Simulation summary

According to DFT-PBEsol, monoclinic ZnIn2TeSe3 (space group Cm, monoclinic) has a volume of 28 Å3/atom.

At the DFT-r2SCAN level, tetragonal BaSrTiSnO6 (space group I-4, tetragonal) shows a calculated band gap Eg of 3.5 eV.

According to DFT-HSE06, orthorhombic GeSc2SeTe3 (space group Imm2, orthorhombic) has a calculated band gap Eg of 0.7 eV.

At the SevenNet-0 (machine-learned potential) level, orthorhombic TiSnSe4 (space group Imma, orthorhombic) (remark: without LO-TO splitting) shows a highest Γ-point phonon frequency of 241 1/cm.

At the optB88-vdW level, a neutral missing silicon atom in tetragonal ZrSiO (space group P4/nmm, tetragonal) (24-atom cell) shows an electronic DOS in a window of about ±0.4 eV centered on the Fermi energy of 0.304 states/eV per atom.

According to DFT-PBEsol, a palladium substitutional on copper in orthorhombic RuCuAl2 (space group Cmme, orthorhombic) (1 in 8) has an electronic DOS in a window of about ±0.4 eV centered on the Fermi energy of 0.482 states/eV per atom.

At the HSE06@PBE level, Si (110) (11.6 Å film, hydrogen-capped) shows a calculated band gap Eg of 1.6 eV. When bulk Si (diamond cubic, Fd-3m) is measured, the band gap is 1.1 eV.

At the PBE0@PBE level, orthorhombic ordered Hf0.25Zr0.75O2 (space group Amm2, orthorhombic) shows a calculated widest gap in the density of states around EF of 6.884 eV and a calculated highest occupied to lowest unoccupied eigenvalue gap of 6.884 eV.

At the PBE+D3(BJ) level, Nb5W3Se8S8 (space group P1) (remark: doubtful) shows an electronic DOS in a window of about ±0.4 eV centered on the Fermi energy of 0.505 states/eV per atom.

According to HSE06@PBE, AlN (10-10) (10.8 Å film) has a calculated Eg^dir of 4.039 eV. As measured, bulk AlN (wurtzite, P63mc) has a band gap of 6.02 eV (298 K).

According to WC, trigonal Al2Ni (space group P-3m1, trigonal) has an electronic DOS in a window of about ±0.2 eV centered on the Fermi energy of 0.384 states/eV per atom and a mean Fermi velocity ⟨vF⟩ of 6.303 10⁵ m/s.

According to DFT-r2SCAN, the (100) surface of Sc2Ni2Sn (space group P4/mbm) (7.0 Å film) (remark: doubtful: it includes the strain energy of another functional's geometry) has a surface energy of 1.6 J/m^2.

At the DFT-PBE level, tetragonal Ba2TiNbO6 (space group P4/mmm, tetragonal) shows an E_form of -3.0 eV atom⁻¹.

According to PET-OMat-S (machine-learned potential), WC-type MoC has a volume of 10 Å3/atom.

At the DFT-PBEsol level, tetragonal CdZn2Te3 (space group I-4m2, tetragonal) shows an a-axis length of 4.384 Å, a lattice constant c of 18.67 Å, a density of 5.793 g/cm³, an average distance from each atom to its closest neighbor of 2.664 Å and a smallest interatomic separation of 2.638 Å.

At the PET-MAD-S 1.6 (machine-learned potential) level, a copper substitutional on lithium in hexagonal LiHg3 (space group P6_3/mmc, hexagonal) (under +1.2% of biaxial strain in the (0001) plane, 1 in 6) shows a substitution energy of 1.7 eV.